{"formula": "Li3Sb", "sg": "Fm-3m, cubic", "case": "+1.6% strain along [110], no Poisson relaxation", "xc": "HSE06@PBE", "computed smallest direct gap [eV]": 3.014, "experimental value": "Li3Sb (Fm-3m): smallest direct gap 3.1 eV (film, optical)"}
{"formula": "In3NAs2", "sg": "I-4m2", "xc": "PET-OMAD-S (machine-learned potential)", "remark": "without LO-TO splitting", "top optical phonon [cm-1]": 383}
{"formula": "C4NbTi3", "sg": "Pm-3m, cubic", "xc": "PET-OMAD-S (machine-learned potential)", "shear modulus (Hill average) [GPa]": 163.7, "Young's modulus (Hill average) [GPa]": 403.2, "highest zone-centre vibration of the computed cell [cm⁻¹]": 634.3, "energy of mixing from TiC and NbC in the Fm-3m structure [meV/atom]": -34.02, "Poisson's ratio (Hill average)": 0.232, "longitudinal speed of sound in a polycrystal [km/s]": 8.991, "experimental value": "Ti0.75Nb0.25C (alloy, Fm-3m): Young's modulus 497 GPa (nanoindentation)"}
{"formula": "AlRu", "sg": "P-6m2, hexagonal", "xc": "PET-MAD-S 1.6 (machine-learned potential)", "volume [Å³/atom]": 14, "experimental value": "AlRu (Pm-3m): volume 13.39 Å³/atom (diffraction)"}